DFT results

crystal, space group, case, theory, remark, result, experiment
Ag3In4Sn, Pm, -, GGA-PBEsol, -, electronic DOS in a window of about ±0.2 eV centered on the Fermi energy 0.377 states/eV per atom, -
FePd, Pm-3m, at 4.5 GPa, DFT-LDA, not the ground state, electronic DOS in a window of about ±0.2 eV centered on the Fermi energy 1.476 states/eV per atom; Fermi velocity averaged over the Fermi surface 2.704 10⁵ m/s; degree of spin polarisation around E_F -86.99 %; maximum local spin moment 2.831 Bohr magnetons, "FePd (P4/mmm) at ambient pressure: ordered moment = 3.01 μB (powder, for Fe, neutron diffraction at room temperature)"
VNb2CN2, P3m1, -, SCAN, -, electronic DOS in a window of about ±0.2 eV centered on the Fermi energy 0.463 states/eV per atom, -
L10 AuCu, P4/mmm, +0.5% biaxial strain in the (001) plane, PBE+SOC, -, electronic DOS in a window of about ±0.2 eV centered on the Fermi energy 0.303 states/eV per atom, -
NbAl, Cmmm, -, DFT-LDA, -, electronic DOS in a window of about ±0.2 eV centered on the Fermi energy 0.483 states/eV per atom; Fermi velocity averaged over the Fermi surface 5.124 10⁵ m/s, -
In4N3As, Amm2, under biaxial strain of -2% in the (010) plane, GGA-PBE, -, electronic DOS in a window of about ±0.2 eV centered on the Fermi energy 0.123 states/eV per atom; strain energy 7.216 meV/atom; mean biaxial stress (tension positive) -2.943 GPa, -
Fe4Ni, Fmmm, +2% biaxial strain in the (001) plane, GGA-PBEsol, -, electronic DOS in a window of about ±0.2 eV centered on the Fermi energy 1.084 states/eV per atom; degree of spin polarisation around E_F 5.27 %; maximum local spin moment 2.401 Bohr magnetons; mean biaxial stress (tension positive) 6.189 GPa, -
PtNiSi, F-43m, at a pressure of 15 GPa, DFT-LDA, -, electronic DOS in a window of about ±0.2 eV centered on the Fermi energy 0.570 states/eV per atom; Fermi velocity averaged over the Fermi surface 6.995 10⁵ m/s, -
CoCuAl2, P4/mmm, +3% [001] uniaxial strain, GGA-PBEsol, -, electronic DOS in a window of about ±0.2 eV centered on the Fermi energy 0.493 states/eV per atom; Fermi velocity averaged over the Fermi surface 4.316 10⁵ m/s; maximum local spin moment 0.000 Bohr magnetons, -
TlLiOS, P4/nmm, -, DFT-LDA, doubtful, electronic DOS in a window of about ±0.2 eV centered on the Fermi energy 0.114 states/eV per atom, -
Mo3Zr2N5, R-3m, constrained to the Hf3Zr2N5 lattice, DFT-LDA, -, electronic DOS in a window of about ±0.2 eV centered on the Fermi energy 0.547 states/eV per atom, -
TaN, P63/mmc, -, GGA-PBEsol, -, electronic DOS in a window of about ±0.2 eV centered on the Fermi energy 0.250 states/eV per atom, -
TaP, P-6m2, constrained to the MoP lattice, GGA-PBEsol, -, electronic DOS in a window of about ±0.2 eV centered on the Fermi energy 0.153 states/eV per atom; Fermi velocity averaged over the Fermi surface 4.609 10⁵ m/s, -
Zr6PdZn, Pm-3, -, GGA-PBE, -, electronic DOS in a window of about ±0.2 eV centered on the Fermi energy 1.301 states/eV per atom, -
alpha-Ta2C, P-3m1, under biaxial strain of -1% in the (0001) plane, PW91, -, electronic DOS in a window of about ±0.2 eV centered on the Fermi energy 0.233 states/eV per atom; strain energy 4.873 meV/atom; mean biaxial stress (tension positive) -5.716 GPa, -
Ag2MnSnS4, I-42m, -, DFT-LDA, doubtful, electronic DOS in a window of about ±0.2 eV centered on the Fermi energy 0.270 states/eV per atom; degree of spin polarisation around E_F 29.13 %, -
PtRu3, R-3m, -3% [1-100] uniaxial strain, GGA-PBEsol, -, electronic DOS in a window of about ±0.2 eV centered on the Fermi energy 1.010 states/eV per atom; Fermi velocity averaged over the Fermi surface 5.115 10⁵ m/s; strain energy 21.82 meV/atom; uniaxial tensile stress (negative in compression) -17.05 GPa, -
monteponite (CdO), -, -, WC, -, electronic DOS in a window of about ±0.2 eV centered on the Fermi energy 0.046 states/eV per atom, -
L12 FeNi3, -, -, WC, -, electronic DOS in a window of about ±0.2 eV centered on the Fermi energy 0.692 states/eV per atom; Fermi velocity averaged over the Fermi surface 3.415 10⁵ m/s; degree of spin polarisation around E_F -58.92 %; maximum local spin moment 2.901 Bohr magnetons, "ordered moment = 2.97 μB (Cu3Au type (L1_2), for Fe, 298 K, neutron diffraction and magnetization)"
BaTaTe3, P63/mmc, -, GGA-PBEsol, -, electronic DOS in a window of about ±0.2 eV centered on the Fermi energy 0.432 states/eV per atom, -
NiRu, Pm-3m, at a pressure of 1.5 GPa, PW91, -, electronic DOS in a window of about ±0.2 eV centered on the Fermi energy 1.105 states/eV per atom; Fermi velocity averaged over the Fermi surface 4.382 10⁵ m/s, -
LiNbSe3, R-3c, at 2 GPa, GGA-PBEsol, -, electronic DOS in a window of about ±0.2 eV centered on the Fermi energy 0.155 states/eV per atom, -
MgAl, R-3m, +1.5% [1-100] uniaxial strain, GGA-PBE, -, electronic DOS in a window of about ±0.2 eV centered on the Fermi energy 0.380 states/eV per atom; Fermi velocity averaged over the Fermi surface 12.77 10⁵ m/s; strain energy 0.996 meV/atom; uniaxial tensile stress (negative in compression) 1.113 GPa, -
CoNiSi4, P4/mmm, -, PBE+D2, -, electronic DOS in a window of about ±0.2 eV centered on the Fermi energy 0.198 states/eV per atom, -